First-principles data

[GLLB-SC] Al3B4N7 (Cm), 6 GPa: directional harmonic mean hole mass ⟨1/m_h*⟩⁻¹ = 1.277 m_0
[rVV10] NbTe2 (R3m), on the lattice of MoTe2: density of states within about 0.2 eV of the Fermi energy = 1.069 states/eV per atom, average band velocity magnitude at E_F = 2.099 10⁵ m/s
[DFT-PBE] bcc wolfram: bulk modulus K = 305 GPa; vs experiment: bulk modulus = 323.2 GPa (bcc)
[revPBE] CTiO4 (Pmn2_1): theoretical minimum direct band gap = 0.774 eV
[DFT-PBEsol] ordered Sb0.5As1.5Ga (P3m1): lowest q = 0 optical phonon frequency ν_opt (minus sign if imaginary) = 12.58 cm⁻¹
[DFT-PBE] Fe5CuSe6 (R-3), +1.5% biaxial strain in the (0001) plane: V/N = 16.5 Å^3/atom
[PET-OMat-S (machine-learned potential)] TiHfBiLiO6 (F-43m), 3 GPa: V/N = 12.5 Å^3/atom
[DFT-PBEsol] GaBP2 (P-4m2): ρ = 3.825 g/cm3, ⟨d_NN⟩ = 2.103 Å, cell length a = 3.472 Å, unit-cell parameter c = 5.132 Å, ⟨d_NN⟩ (B site, 4-fold coordination) = 2.041 Å
[DFT-PBEsol] Au3Co3Sb2 (P4mm): magnetic moment per atom = 0.46 Bohr magnetons per atom
[DFT-PBE] bcc elemental tantalum: density of states within about 0.2 eV of the Fermi energy = 1.354 states/eV per atom, average band velocity magnitude at E_F = 5.846 10⁵ m/s
[DFT (LDA)] AgNi (P-6m2): V/N = 13.2 Å^3/atom
[LAK] zinc-blende carborundum (remark: doubtful: it includes the strain energy of another functional's geometry): E − E(Pmma) = -922.0 meV/atom
[DFT-PBEsol] cinnabar mercury(II) telluride (P3_121), 2 GPa (remark: without LO-TO splitting): maximum zone-center phonon frequency (no LO-TO splitting) = 167 cm⁻¹; vs experiment: HgTe (zinc blende, F-43m): highest zone-centre phonon = 116 cm⁻¹ (film, 1.5 K, resonant Raman scattering)
[DFT-PBEsol] ordered NaTa0.5Nb0.5O3 (R3) (remark: doubtful): directional harmonic mean hole mass ⟨1/m_h*⟩⁻¹ = 3.364 m_0
[PET-OMat-S+D3(BJ) (machine-learned potential)] TiAl2BaO6 (R32), 4.5 GPa: V/N = 10.6 Å^3/atom
[PET-OMat-S (machine-learned potential)] NbCrN2 (Imma): V/N = 10.0 Å^3/atom